DFT results

compound & symmetry & case & theory & magnetization M [Bohr magnetons per atom] & experiment \\
\hline
B20 MnSi & P2_13 & - & LDA & 0.35 & saturation moment per atom 0.2 μB (cubic B20, single crystal, SQUID magnetometry) \\
Cu & - & (110) film, around 8 angstroms thick, outermost copper swapped out for nickel & PBEsol & 0.11 & - \\
TiVTe4 & P2/m & sheet, 1 layer thick & LDA (VWN) & 0.16 & - \\
MnFe2Ni3 & P2/m & - & WC & 1.42 & - \\